Task: estimate the SCAN result for the (010) surface of SnGeN2 (space group Ima2) (11.7 Å film) (remark: doubtful: it includes the strain energy of another functional's geometry).
Answer: surface energy 1.17 J/m²

Task: estimate the DFT (PBE) result for a neutral Zn vacancy in ordered Mg$_{0.5}$Zn$_{0.5}$O (space group #156) (36-atom cell).
Answer: mean outward shift of the defect site's first shell of neighbours 0.247 Å and largest shift of a host atom 0.365 Å

Task: estimate the vdW-DF-cx result for Hf3SnSi2Ge2O16 (space group Pmm2) (remark: doubtful: it includes the strain energy of another functional's geometry).
Answer: energy of mixing from Sn2SiGeO8 and Hf2SiGeO8 in the Immm structure 4.800 meV/atom

Q: What does DFT (PBEsol) give for Sr$_2$NbTiO$_6$ (space group #123)?
A: The formation energy is -3.14 eV per atom.

Task: estimate the DFT (PBE) result for neutral Mg on the Pt site (next to 2 Li, 2 Mg and 8 Pt) in LiMgPt$_4$ (space group #174) (36-atom cell).
Answer: density of states within about 0.4 eV of the Fermi level 0.519 states/eV per atom

Measurements on Cr3Si (Pm-3n) find a volume of 11.81 Å³/atom (diffraction).
Task: estimate the SevenNet-0 (machine-learned potential) result for Cr$_3$Si (space group #223).
Answer: volume 11.5 Å³ per atom

Task: estimate the DFT (r2SCAN) result for SiGeO4 (space group C2221).
Answer: hole mass (harmonic mean over directions) 2.580 m_e and energy of mixing from SiO2 and GeO2 in the P41212 structure 11.68 meV/atom

Task: estimate the DFT (PBEsol) result for the (11-20) surface of CdSnSb2 (space group P3m1) (6.9 Å film).
Answer: computed band gap 0.00 eV

Task: estimate the PBE0 result for the (11-20) surface of InGa2PAs2 (space group P3m1) (6.2 Å film).
Answer: computed smallest direct gap 1.988 eV

Q: What does DFT (r2SCAN) give for the (1 1 0) facet of tetragonal SiS$_2$ (5.7 Å film)?
A: The electron affinity is 4.39 eV.

Experimentally, undoped SbSI (Pnma) has a band gap of 1.9 eV (powder, room-temperature diffuse reflectance).
Q: What does HSE06@PBE give for a neutral S vacancy in paraelectric SbSI (space group Pnma) (24-atom cell)?
A: The computed widest gap near the Fermi level is 2.098 eV and the computed gap between filled and empty levels is 2.098 eV.

Task: estimate the DFT (PBEsol) result for CoAl$_3$ (space group #123).
Answer: density of states within about 0.2 eV of the Fermi level 0.442 states/eV per atom

Task: estimate the DFT (PBEsol) result for C substituting for N (site 3 of 6) in GaSc$_2$Al$_3$N$_6$ (space group #38) (4.17% C) (remark: doubtful: the moment doesn't fit the electron count, so bands are partly filled on this k-mesh).
Answer: net spin moment of the cell 0.555 μB and largest spin moment on one atom 0.091 μB

Task: estimate the DFT (PBEsol) result for a neutral interstitial H atom in K$_2$NiF$_4$ (space group #69) (28-atom cell, from the pure elements).
Answer: formation energy 1.59 eV

Task: estimate the DFT (LDA) result for BaPb$_2$Zr$_2$TiO$_9$ (space group #156) (remark: doubtful: it includes the strain energy of another functional's geometry).
Answer: formation energy -2.99 eV per atom

As measured, bulk Cs2NaInCl6 (Fm-3m) has an optical gap of 4.9 eV (powder, UV-vis absorption).
Q: What does HSE06@PBE give for the (110) surface of Cs2NaInCl6 (space group Fm-3m) (7.4 Å film)?
A: The computed band gap is 4.63 eV.